First-principles data

GFN1-xTB (tight binding) run on Ti₃CoS₆ (#148), point defect v_S⁰, 30-atom supercell (remark: doubtful: it relaxed to a cell whose proportions differ from the given one's by over 8%) finished: density of electronic states g(E) within roughly 0.4 eV on either side of the Fermi level = 1.904 states/eV per atom
DFT-r2SCAN run on Fe₇Ni (#139), point defect Ni_Fe⁰ (site 2 of 3), 32-atom supercell finished: average outward displacement of the defect's nearest neighbors = -0.001 Å, displacement d_max of the most displaced host atom = 0.021 Å
r²SCAN+SOC run on Pd2InGa (P63/mmc), (11-20) surface, 8.3 Å film finished: vacuum work function = 4.50 eV
r²SCAN+D3(BJ)-ATM run on BaGaAl (#187) finished: density of electronic states g(E) within roughly 0.2 eV on either side of the Fermi level = 0.577 states/eV per atom, average Fermi velocity = 3.336 10⁵ m/s
DFT-HSE06 run on Sc₃InAl₄N₈ (#6), point defect v_N⁰ (site 2 of 8), pure-element reservoirs, 48-atom supercell finished: E_f = 4.47 eV
r²SCAN+D3(BJ) run on Y₄AsSe₃ (#221), point defect v_As⁰, 32-atom supercell finished: density of electronic states g(E) within roughly 0.4 eV on either side of the Fermi level = 0.470 states/eV per atom
DFT-r2SCAN run on Sr₃CoIrO₆ (#167) finished: density of electronic states g(E) within roughly 0.4 eV on either side of the Fermi level = 0.383 states/eV per atom, near-EF spin polarization = -84.78 %, highest spin moment of any atom = 2.710 Bohr magnetons; vs experiment: ordered moment 3.6 μB (for Co, 4 K, neutron powder diffraction)
PET-OMat-S (machine-learned potential) run on 211 MAX phase Ti₂AlC, point defect Cd_Ti, 1 out of 16 finished: substitution energy = 3.67 eV
DFT-PBEsol run on Cd₅ZnSe₅Te (#25), point defect Ga_Cd (site 5 of 5), 1 out of 10 (remark: doubtful) finished: total spin moment per cell = 0.108 Bohr magnetons, highest spin moment of any atom = 0.023 Bohr magnetons
DFT-HSE06 run on Hf₄Fe₄Ir₂Rh₂Al₃In (#42) finished: ΔH_mix relative to Hf₂Fe₂IrRhAl₂ (P4̄m2) and Hf₂Fe₂IrRhIn₂ (P4̄m2) = 5.195 meV/atom
SevenNet-l3i5 (machine-learned potential) run on MnFeHfSi₂ (#119) finished: V/N = 14.0 Å³ per atom
HSE06+D3 run on AlIn₂GaSe₂S₂ (#8) (remark: doubtful: it relaxed to a cell whose proportions differ from the given one's by over 8%) finished: computed band gap = 2.34 eV
DFT-PBEsol run on MnAu₁₂Ag₃ (#123) (remark: doubtful) finished: density of electronic states g(E) within roughly 0.4 eV on either side of the Fermi level = 0.357 states/eV per atom
TPSS run on (110)-oriented magnesium boron nitride surface (#123), d_slab = 4.4 Å finished: ionization potential = 4.15 eV
DFT-PBEsol run on BaTeSe₂ (#99), point defect Bi_Se, 12.5% Bi-doped finished: average nearest-neighbor distance at the 2-coordinate dopant site = 3.103 Å, per-atom volume change ΔV/V0 = 3.268 %
DFT-PBEsol run on Mo₂Co₃NiSi₆ (#6) finished: V/N = 13.3 Å³ per atom
DFT-HSE06 run on tungsten trioxide (#193), point defect v_W⁰, in the oxygen-rich limit, using a cell of 24 atoms (remark: doubtful: it includes the strain energy of another functional's geometry) finished: E_f = 4.47 eV
DFT-r2SCAN run on VPd₂Au₂ (#139), neutral vanadium antisite on the Au site, pure-element reservoirs, 25-atom supercell finished: E_f = -0.55 eV
r²SCAN+SOC run on Nb3Ru4Al (P4/mmm), (110) surface, 4.3 Å film finished: vacuum work function = 4.51 eV
DFT-PBEsol run on FeCoNiAl (#216), point defect v_Co⁰, 32-atom supercell finished: density of electronic states g(E) within roughly 0.4 eV on either side of the Fermi level = 0.953 states/eV per atom, near-EF spin polarization = -58.36 %, highest spin moment of any atom = 2.763 Bohr magnetons
DFT-r2SCAN run on Sc4FeGa3 (P4/mmm), (110) surface, 6.8 Å film finished: vacuum work function = 3.93 eV
DFT-PBEsol run on TaNi7As2 (I4/mmm), (100) surface, 7.3 Å film finished: vacuum work function = 4.65 eV
DFT-PBEsol run on CrNi7 (P-6m2) finished: a-axis lattice constant = 4.913 Å, cell parameter along the c axis = 3.996 Å
DFT-r2SCAN run on Mg2Y2Cu (Ibam), (100) surface, 9.5 Å film finished: density of electronic states g(E) within roughly 0.2 eV on either side of the Fermi level = 1.015 states/eV per atom